LaRhAsO (P4/nmm): calculated and measured properties

### Lattice constant c
| source | value | notes |
|---|---|---|
| DFT (r2SCAN) | 8.625 Å | calculated |
| lab | 8.469 Å | - |

### Lattice constant a
| source | value | notes |
|---|---|---|
| DFT (r2SCAN) | 4.112 Å | calculated |
| lab | 4.123 Å | - |